Calculated properties

compound	symmetry	case	functional	remark	result	experiment
Al8Zr3Y	P3m1	-	r2SCAN	-	electrical resistivity at 300 K 32.2 uOhm cm	-
CoPtSi	P4/nmm	-	r2SCAN	-	c-axis resistivity–mean free path product 10.72 10⁻¹⁶ Ω m²	-
ScTaAu8	P4/m	-	PET-MAD-S 1.6 (machine-learned potential)	-	heat of formation -0.31 eV per atom	-
AuPd3Fe2	P4/mmm	-	r2SCAN	-	cell length a 2.768 Å; unit-cell parameter c 11.40 Å; volumetric mass density 11.93 g/cm³; nearest-neighbor distance averaged over all atoms 2.659 Å	-
Au4BP	P4/mmm	-	r2SCAN	-	c-axis resistivity–mean free path product 8.841 10⁻¹⁶ Ω m²	-
IrLaSiP	P4/nmm	-	HSEsol	-	DOS within ~0.2 eV of EF 0.277 states/eV per atom	-
Ga2AlInAsSb3	Pm	-	PBEsol	-	longitudinal sound speed in the polycrystalline material 4.108 km s⁻¹; polycrystalline shear wave velocity 2.279 km s⁻¹; elastic Debye temperature θD 247.1 K	-
TaNbTiN3	Amm2	on the lattice of TaNbVN3	HSEsol	-	DOS within ~0.2 eV of EF 0.351 states/eV per atom	-
Zr4Nb4Sn3Ge	Amm2	-	PET-OMat-S (machine-learned potential)	-	elastic Debye temperature θD 294.1 K	-
AlNaCs2BrF5	I4mm	-	HSE06	-	calculated band gap Eg 5.68 eV	-
CsClF2	R-3m	-	PET-MAD-S 1.6 (machine-learned potential)	-	V/N 29.5 Å3/atom	-
tetragonal LiYO2	I41/amd	-	mBEEF	-	me* 0.52 m_e	-
CdBeO2	I-42d	P = 6 GPa	PBEsol+D3(BJ)-ATM	-	ε(0) 11.4	-
Sc2AuAg	P4/mmm	-	PBEsol	-	minimum optical phonon frequency ω_min at the Γ point (imaginary modes negative) 75.68 1/cm	-
Cs3Ag3Sb2	R-3m	-	HSE06	-	calculated smallest valence-to-conduction band gap at the same k-point 1.967 eV	-
Ga4Ti2La	I4/mmm	-	PET-OMat-S (machine-learned potential)	-	elastic stiffness coefficient c44 25.68 GPa; Poisson's ratio (Voigt–Reuss–Hill average) 0.303	-
ZnNiIrSr	R3m	-	HSE06	doubtful: it includes the strain energy of another functional's geometry	heat of formation -0.20 eV per atom	-
ordered AlP0.5As0.5	R-3m	under biaxial strain of +2.4% in the (0001) plane	r²SCAN-L	-	DOS within ~0.2 eV of EF 0.343 states/eV per atom; energy difference ΔE with respect to the unstrained lattice 9.935 meV per atom; half-trace of the in-plane stress tensor (compression negative) 3.890 GPa	-
Hg2GaAl	C2/m	-	PBEsol+D3	-	DOS within ~0.2 eV of EF 0.392 states/eV per atom	-
ZnNi2Au	I-4m2	-	PBEsol	-	minimum optical phonon frequency ω_min at the Γ point (imaginary modes negative) 129.6 1/cm; phonon contribution to the basal-plane electrical resistivity at 300 K 8.126 uOhm cm; phonon-induced electrical resistivity in the c direction at 300 K 6.312 uOhm cm; electron-phonon interaction constant lambda 0.120; electronic MFP λe (T = 300 K) 13.74 nm	-
Mg3HgTe4	P-43m	-	PBEsol	-	V/N 33.7 Å3/atom	-
Ta4Nb3	R-3m	-	PBEsol	-	bulk modulus B0 197 GPa	-
B19 IrMo	-	-1% [001] uniaxial strain	PBEsol	-	V/N 14.4 Å3/atom	unstrained IrMo (Pmma): volume 14.64 Å³/atom (diffraction)
LiCaZrAu	F-43m	-	PET-OMAD-S+D3(BJ) (machine-learned potential)	without LO-TO splitting	highest phonon wavenumber at q = 0 (without LO–TO splitting) 343 1/cm	-